Computed values

With RPBE, we obtain for Li2MnO2 (P-3m1) (compare: mixture) a GGA-RPBE atomic volume of 9.73 Å³ per atom, a formation energy computed using the RPBE functional of -1.521 eV per atom and a highest RPBE on-site magnetic moment of 4.17 μ_B. Experimentally, it has a volume of 9.38 Å³/atom (diffraction). Calculations on C2HN3Cl4 (P21/m) with r2SCAN+D3 yield a volume per atom of 20 Å³ per atom. With r2SCAN, we obtain for Th4AsP2 (I-42d) a volume per atom of 25 Å³ per atom. With HSEsol, we obtain for Sr<sub>2</sub>Br<sub>3</sub> (C2/m, no. 12) a calculated energy gap of 0.8 eV. With PBE, we obtain for Cs<sub>2</sub>AuSb (Cmcm, no. 63) a density ρ of 5.50 g/cc and an energy of cohesion of 2.31 eV per atom. With derived from the filling of voids (a learned potential's choice of filling), we obtain for SrNb2O6 (Pmm2) (element: Li) a Li insertion capacity of 71 mAh/g. Calculations on K2NiF4-type Sr<sub>2</sub>CrO<sub>4</sub> with r2SCAN+U+rVV10 yield a magnetisation μ<sub>0M</sub> of 0.00 T and an energy gain of the FM state over the most stable alternative spin configuration of -61 meV per magnetic atom. Calculations on HBr phase III (Cmc2<sub>1</sub>, no. 36) with optB86b-vdW yield a volume per atom of 22 Å³ per atom. Measurements on HBr (Cmc21) find a volume of 23.36 Å³/atom (diffraction). With PBEsol, we obtain for MnP-type NiSi (compare: elements) a PBEsol equilibrium volume of 11.80 Å³ per atom and a PBEsol formation enthalpy ΔH<sub>f</sub> at 0 K of -0.590 eV per atom. Measurements on it find a volume of 12.10 Å³/atom (diffraction) and a formation enthalpy of -20.6 kcal/mol (298 K). Calculations on CmAsTe (I4/mmm, no. 139) with r2SCAN+rVV10 yield a largest atomic magnetic moment of 6.84 μ_B, a magnetisation μ<sub>0M</sub> of 0.00 T, an abs(P(E<sub>F</sub>)) of 0.0 % and an energy gain of the FM state over the most stable alternative spin configuration of -5 meV per magnetic atom. Calculations on NiIr<sub>2</sub>Zn<sub>5</sub> (Pbam, no. 55) with r2SCAN+rVV10 yield a formation energy of -0.3 eV per atom. Calculations on NaLiS (P-62m, no. 189) with HSE06 yield a calculated direct band gap of 4.14 eV. With r2SCAN, we obtain for Mo<sub>2</sub>Be<sub>10</sub>C<sub>7</sub> (R-3m, no. 166) a decomposition energy (negative if stable) of 1 meV atom⁻¹ and an energy of cohesion of 5.66 eV per atom. With r2SCAN, we obtain for Nb<sub>5</sub>N<sub>6</sub> (P6<sub>3</sub>/mcm, no. 193) a density ρ of 7.45 g/cc, a decomposition energy (negative if stable) of -33 meV atom⁻¹, an energy of cohesion of 6.82 eV per atom and a DOS at the Fermi level of 0.41 per eV per atom. Calculations on ordered Na<sub>0.5</sub>Li<sub>1.5</sub>O (Ibam, no. 72) with r2SCANh yield a formation energy of -1.8 eV per atom. Calculations on clinosafflorite (CoAs<sub>2</sub>) with r2SCAN yield a density ρ of 7.53 g/cc, a decomposition energy (negative if stable) of 11 meV atom⁻¹, an energy of cohesion of 3.75 eV per atom and a DOS at the Fermi level of 0.08 per eV per atom. In the lab, it shows a density of 7.4 g/cm³.